DFT results

Q: What does r2SCAN+rVV10 give for GeS [Cmcm]?
A: The volume is 20 Å³ per atom.
In experiments on GeS (Pnma), the volume is 20.54 Å³/atom (diffraction).

Task: estimate the r2SCAN+rVV10 result for tetragonal Cu1 In1 Se4 Sn1 [I-4].
Answer: crystal density 5.52 g/cm3, energy relative to the most stable decomposition products 14 meV atom⁻¹ and atomisation energy per atom 3.49 eV atom⁻¹
In the lab, Cu1 In1 Se4 Sn1 (tetragonal) shows a density of 5.7 g/cm³ (experimental).

Q: What does HSE give for triclinic FeWO4 (iron(II) tungstate) [P-1]?
A: The largest atomic magnetic moment is 3.43 Bohr magnetons, the saturation magnetization is 0.00 T and the energy of the lowest non-ferromagnetic order relative to the ferromagnetic state is -7 meV per magnetic atom.
As measured, FeWO4 (P2/c) has an ordered moment of 4.75 μB (for Fe, at 30 K, by neutron diffraction, on a powder).

Task: estimate the r²SCAN result for monoclinic Mg2 Pd5 [C2/c].
Answer: E_f -0.5 eV atom⁻¹

Q: What does r²SCAN give for monoclinic MgSb2O6 (magnesium antimonate) [C2/m]?
A: The calculated E_g is 2.1 eV.
Measurements on MgSb2O6 (P42/mnm) find an optical gap of 4.3 eV (powder, optical).

Task: estimate the r2SCAN+rVV10 result for SbAsSe3 [Pnma].
Answer: shear modulus 12 GPa and elastic modulus 31 GPa

Task: estimate the r²SCAN result for FeB-type YNi.
Answer: net magnetic moment μ 0.0 μB/atom

Task: estimate the r2SCAN+U result for monoclinic Bi1 Mn1 O5 V1 [P2_1/c] (remark: the magnetic order is undecided).
Answer: largest atomic magnetic moment 4.14 Bohr magnetons, saturation magnetization 0.50 T and energy of the lowest non-ferromagnetic order relative to the ferromagnetic state -1 meV per magnetic atom

Task: estimate the r²SCAN result for tetragonal La5 S1 Sb4 [I4/m] (element: Sb).
Answer: span of antimony-121 isomer shifts δ over all sites 0.00 mm/s and ¹²¹Sb quadrupole coupling constant 0.23 mm/s

Task: estimate the r2SCAN+rVV10 result for tetragonal CaHBr (calcium hydride bromide) [P4/nmm].
Answer: E_f -1.6 eV atom⁻¹

Task: estimate the r²SCAN result for hexagonal Sn1 Ti2 [P6_3/mmc].
Answer: crystal density 6.52 g/cm3, energy relative to the most stable decomposition products 13 meV atom⁻¹, atomisation energy per atom 4.58 eV atom⁻¹ and density of states at the Fermi energy 0.26 per eV per atom

Q: What does r2SCAN+rVV10 give for orthorhombic As1 Ga1 Ge1 [Imm2]?
A: The volume is 23 Å³ per atom.

Task: estimate the r²SCAN result for a monoclinic As2 Mn1 Mo1(101) slab [P2_1/m].
Answer: surface formation energy 0.9 J m⁻²

Q: What does r2SCAN+rVV10 give for MgSO4 [Pnma]?
A: The calculated E_g is 6.7 eV.

Task: estimate the r²SCAN result for tetragonal BiCuOSe (bismuth copper oxyselenide) [P4/nmm].
Answer: crystal density 8.81 g/cm3, energy relative to the most stable decomposition products -8 meV atom⁻¹ and atomisation energy per atom 3.61 eV atom⁻¹
As measured, BiCuOSe (P4/nmm) has a density of 8.9 g/cm³ (298 K, theoretical density from cell).

Q: What does r²SCAN give for trigonal F2 Sr2 Te1 [P-3m1]?
A: The net magnetic moment μ is 0.0 μB/atom.